Calculated properties

We ran r²SCAN on Au2In6Sn [P-3m1] (+2.4% biaxial strain in the (0001) plane) and found that its mean in-plane stress, positive in tension is 2.235 GPa. When a 2D sheet of NbMoTe4 (isotropic in-plane strain of +1%) is calculated with r²SCAN (remark: doubtful), the density of states within about 0.2 eV of the Fermi level is 0.357 states/eV per atom. When C11b tungsten silicide (-2.4% [110] uniaxial strain) is calculated with AM05, the calculated band gap is 0.00 eV. Experiment gives WSi2 (hexagonal, P6222) a band gap of 0.4 eV (film, resistivity vs temperature). We ran SCAN on 4H-GeC [P63mc] (-1% biaxial strain in the (0001) plane) and found that its hole mass (harmonic mean over directions) is 0.433 m_e, its energy relative to the unstrained cell is 4.549 meV/atom and its mean in-plane stress, positive in tension is -5.412 GPa. We ran PBEsol on a sheet of CuO and found that its density of states within about 0.4 eV of the Fermi level is 0.458 states/eV per atom. We ran Stillinger-Weber (force field) on Hg2ZnTe3 [Imm2] (-0.75% biaxial strain in the (010) plane) and found that its energy relative to the unstrained cell is 0.787 meV/atom and its mean in-plane stress, positive in tension is -0.537 GPa. When FeCo5Pt6 [No. 65] (+3% biaxial strain parallel to (001), zero out-of-plane strain) is calculated with MACE-MPA-0 (machine-learned potential), the energy relative to the unstrained cell is 36.97 meV/atom and the mean in-plane stress, positive in tension is 13.49 GPa. We ran r²SCAN on Cu2S [Pn-3m] (+3% biaxial strain in the (001) plane, other dimensions held) and found that its energy relative to the unstrained cell is 14.49 meV/atom and its mean in-plane stress, positive in tension is 3.947 GPa. We ran PBEsol on YMnCo [No. 74] (biaxial ε∥ = -2%, (001) plane) and found that its volume is 14.9 Å³/atom. We ran vdW-DF-cx on titanium monoaluminide (TiAl) [No. 129] and found that its volume is 16.4 Å³/atom. When Cu5Ta3 [No. 187] is calculated with PBE, the formation energy is 0.37 eV/atom. We ran r²SCAN on AlGa2Sb3 [No. 44] (at 8 GPa) and found that its shear modulus (Hill average) is 35.35 GPa, its Young's modulus (Hill average) is 93.55 GPa, its Poisson's ratio (Hill average) is 0.323, its longitudinal speed of sound in a polycrystal is 4.887 km/s and its transverse speed of sound in a polycrystal is 2.499 km/s. We ran PBEsol on Pt3ZnO6 [No. 65] (+1.5% [100] uniaxial strain) (remark: doubtful: the gap is so narrow that the bands may be inverted) and found that its mean electron effective mass is 0.61 m_e. When ordered InSe0.5S0.5 [No. 187] (biaxial ε∥ = -2%, (0001) plane) is calculated with r2SCAN+D3(BJ), the mean electron effective mass is 0.17 m_e. We ran LDA (VWN) on FeCl2 [R-3m] and found that its density of states within about 0.2 eV of the Fermi level is 0.832 states/eV per atom, its mean Fermi velocity is 1.382 10⁵ m/s, its spin polarisation near the Fermi level is -100 % and its largest spin moment on one atom is 3.492 μB. In experiments on FeCl2 (R-3m), the ordered moment is 4.5 μB (CdCl2 type, for Fe, extrapolated to 0 K). When MgCdNF [No. 156] (at 1.5 GPa) is calculated with PBE+D3(BJ), the volume is 15.0 Å³/atom. We ran PBEsol on MoReS2Te2 [No. 44] (biaxial ε∥ = +2%, (001) plane) and found that its longest distance from Mo to its first shell of neighbours is 2.343 Å and its strain normal to the (001) plane is -2.844 %. We ran CHGNet 0.3.0+D3(BJ) (machine-learned potential) on a 2D sheet of gallium monosulfide (GaS) (lattice parameters set to GaSe values) and found that its lowest optical phonon at the zone centre (negative if imaginary) is -28.61 cm⁻¹. When L12 trinickel aluminide is calculated with EAM (force field), the longitudinal speed of sound in a polycrystal is 4.976 km/s, the transverse speed of sound in a polycrystal is 2.501 km/s and the elastic Debye temperature is 363.6 K. As measured, it has a Debye temperature of 438 K (single crystal, from elastic constants, from elastic moduli, Leibfried method). When rock-salt GaN [Fm-3m] is calculated with PW91, the calculated band gap is 0.57 eV. Measurements on GaN (wurtzite, P63mc) find a band gap of 3.4 eV (optical). We ran PBE on ordered Hf0.8Zr0.2C [No. 139] and found that its calculated band gap is 0.00 eV. When Cs2RbTaO8 [No. 121] (biaxial ε∥ = +2%, (001) plane) is calculated with LDA, the volume is 17.1 Å³/atom. We ran rigid-ion Morse (force field) on MgCo3O4 [P2/m] (-3.6% uniaxial strain along [010]) (remark: doubtful) and found that its energy relative to the unstrained cell is 10.40 meV/atom and its uniaxial stress, positive in tension is -9.960 GPa. When Mg6SnZnSe8 [No. 12] is calculated with SCAN (remark: doubtful: it includes the strain energy of another functional's geometry), the formation energy is -1.13 eV/atom. We ran PBE on NiPb3P4 [No. 121] (biaxial ε∥ = +1%, (100) plane) and found that its lattice constant c is 12.03 Å, its density is 6.337 g/cm³, its mean distance to the nearest neighbour is 2.393 Å, its shortest distance from Pb to its first shell of neighbours is 2.720 Å, its longest distance from Pb to its first shell of neighbours is 2.748 Å and its strain normal to the (100) plane is -1.199 %. We ran PBE on lithium strontium orthosilicate (Li2SrSiO4) [No. 152] (at 15 GPa) and found that its calculated smallest direct gap is 5.659 eV. We ran PBE on BaSrTiSnO6 [No. 47] (at 7.5 GPa) and found that its longest distance from O to its first shell of neighbours is 2.052 Å and its change in volume is -4.369 %. When a sheet of Hf2Pt2Se3S5 (+3% biaxial strain in its plane) is calculated with r2SCAN+rVV10, the ionization energy is 6.23 eV. When Zr2CN [No. 123] is calculated with r²SCAN (remark: without LO-TO splitting), the highest zone-center phonon frequency is 512 cm-1. When Nb5CN4 [R-3m] (at 6 GPa) is calculated with r²SCAN, the volume is 10.7 Å³/atom. When MgZn2O3 [Imm2] (at 10 GPa) is calculated with HSE06@PBE, the calculated band gap is 3.48 eV. Experiment gives MgZn2O3 (alloy, P63mc) a band gap of 3.99 eV (film, optical transmission). We ran PBE on AgCu3O2 [No. 64] (+2% biaxial strain parallel to (001), zero out-of-plane strain) and found that its calculated band gap is 0.57 eV.